| Formula | Symmetry | Case | Theory | Calculated band gap [eV] | measured |
|---|---|---|---|---|---|
| LiYCu2P2(10-10) surface | P-3m1, no. 164 | 6.8-Å-thick slab | GGA-PBEsol | 0.00 | - |
| PtNi2Cu3(11-20) surface | P3m1, no. 156 | 7.8-Å-thick slab | GGA-PBEsol | 0.00 | - |
| La3Ni4Si2(010) surface | C2/m, no. 12 | 6.0-Å-thick slab | r²SCAN+rVV10 | 0.00 | - |
| AgCuIn2Se4 | I-42m | (100) surface, 5.9 Å film | HSE | 1.28 | AgCuIn2Se4 (alloy, I-42d): band gap = 1.09 eV (film, 300 K, optical transmission) |
| Tl2ZnF4(001) surface | I4/mmm, no. 139 | 6.9-Å-thick slab | r²SCAN | 4.44 | - |
| Ni4SnSiO8 | F-43m | - | r²SCAN0 | 4.61 | - |
| D019 WIr3(10-11) surface | - | 16.1-Å-thick slab | HSE | 0.00 | - |
| TaNi2Al2Ge | I4/mmm | - | BEEF-vdW | 0.00 | - |
| LuScO3 | P63/mmc | (11-20) surface, 5.3 Å film | HSE | 3.88 | - |
| WFe2Al(110) surface | P4/mmm, no. 123 | 4.0-Å-thick slab | HSE | 0.00 | - |
| Nb2RuSi2 | P4/mbm | (100) surface, 6.1 Å film | HISS | 0.00 | - |
| rhombohedral CrI3 | - | - | HISS | 1.89 | CrI3 (R-3): optical gap = 1.5 eV (film, 1 layer, differential reflectance) |
| CuGeO3 | P21/c | (010) surface, 6.8 Å film | HISS | 4.35 | bulk CuGeO3 (Pmma): optical gap = 3.5 eV (roughly, at an unstated temperature, from the absorption edge) |
| SnGe4Si | Cm, no. 8 | - | HSE | 0.67 | - |
| VPd11(010) surface | Cmmm, no. 65 | 11.6-Å-thick slab | HSEsol | 0.00 | - |
| Pd2AuIn2 | P4/mbm, no. 127 | - | WC | 0.00 | - |